Simulation summary

Crystal, Symmetry, Case, Method, Remark, Result, lab value
ZnSnO3, R32, -, PBEsol, -, harmonic average of the effective mass of holes over crystal directions 1.654 m0, -
GaInNSb, R3m, -, rVV10, -, heat of formation -0.06 eV/atom, -
Ag₃Cu₂NiSn₂, Amm2, -, PBEsol, -, length of lattice vector a 4.445 Å; b 5.656 Å; cell parameter along the c axis 10.10 Å; ρ_calc 9.765 g cm⁻³; mean nearest-neighbor separation 2.697 Å, -
rock-salt KCl, Fm-3m, -, PET-OMat-S (machine-learned potential), -, mean atomic volume 32.5 Å³ per atom, volume = 31.15 Å³/atom (diffraction)
hexagonal close-packed Ru, -, -3% biaxial strain in the (10-10) plane, GFN1-xTB (tight binding), without LO-TO splitting, maximum zone-center phonon frequency (no LO-TO splitting) 267 cm^-1, -
Ca₄Fe₇Ni₂O₁₇, P1, -, PBE+U, -, heat of formation -2.08 eV/atom, -
Ba₂ZrTiO₆, P4/mmm, +3% uniaxial strain along [110], PBEsol, -, "E_strained − E_unstrained 9.269 meV/atom; uniaxial stress (+ tensile, − compressive) 7.181 GPa", -
InGaN₂, P3m1, +4.5% biaxial strain in the (0001) plane, HSE06@PBE, -, computed E_g (direct) 1.140 eV, "In0.5Ga0.5N (alloy, wurtzite, P63mc): band gap = 1.75 eV (film, 295 K, optical absorption)"
KAuS, Cmcm, -0.8% uniaxial strain along [001], PBEsol, -, computed E_g (direct) 2.129 eV, -
BBiO₄, I-4, -, AM05, -, "second-order elastic constant C33 32.56 GPa; second-order elastic constant C44 15.96 GPa; polycrystalline Poisson's ratio ν (Hill average) 0.329; longitudinal wave speed c_L in a polycrystal 2.932 km s⁻¹; speed of sound (shear waves, polycrystal) 1.480 km s⁻¹; θ_D from the mean sound velocity 206.7 K", -
Cd₄HgTe₅, Imm2, +0.5% uniaxial strain along [100], PBEsol, -, computed electronic band gap 0.31 eV, "unstrained Cd4HgTe5 (alloy, F-43m): band gap = 1.05 eV (300 K, optical transmission)"
LiCu₇O₄, P2/m, -, PBEsol, -, average of the 2 shortest interatomic distances from the Li site 1.794 Å, -